Simulation summary

[r²SCAN+rVV10] hexagonal Sr4Cu3Si (P-6m2, No. 187): computed band gap Eg = 0.0 eV
[HSE06] trigonal AlGeO3 (P-31m, No. 162): phonon thermal conductivity in the direction of highest conductivity at 300 K from HSE06 Boltzmann transport calculations = 50.64 W m-1 K-1
[r²SCAN] orthorhombic Sc4CoGe8 (Pmm2, No. 25): mean atomic volume = 18 Å³ per atom
[LDA] alpha-tungsten monoboride: mean atomic volume = 10 Å³ per atom [expt.: volume = 10.27 Å³/atom (diffraction)]
[r²SCAN] Tl2Te3O7 (P-1): bulk modulus = 24 GPa
[r²SCAN] tetragonal LaRuGe (P4/nmm, No. 129): magnetic moment = 0.0 Bohr magnetons per atom
[Meep, on r²SCAN] tetragonal LaSbTe (P4/nmm, No. 129), gap: HSE06, wavelength: 365, period: 100, width: 30, height: 150: ER of the wire-grid polarizer (WGP) at 365 nm = 30.5 dB, transmission of the wire grid at 365 nm = 65 %
[Boltzmann equation in r²SCAN] Li2MgSi (P-43m): fractional contribution of intermode tunnelling to κph at T = 300 K from the phonon Boltzmann equation in r2SCAN = 21.95 %, κL anisotropy (max/min) at 300 K from the r²SCAN phonon BTE = 1.00, minimum over directions of the lattice thermal conductivity κl at 300 K from r2SCAN Boltzmann transport = 3.50 W m-1 K-1, mean phonon Γ/ω (r2SCAN, 300 K) = 4.1 %, r²SCAN-calculated mean κph at 300 K = 3.5 W m-1 K-1
[anisotropic Eliashberg theory in r²SCAN] orthorhombic Zr2BN (Cmcm, No. 63): anisotropic Eliashberg Tc (r2SCAN, with any spin-orbit correction) = 1.5 K
[HSEsol] monoclinic Sn2O3 (tin sesquioxide) (P21/c, No. 14): ΔEf = -1.6 eV/atom
[HSE06] trigonal BaMg2P2 (P-3m1, No. 164): computed min. direct gap = 2.50 eV
[r²SCAN] triclinic La7Nb3W4O30 (P-1, No. 2), (01-2) slab: surface formation energy = 0.6 J/m^2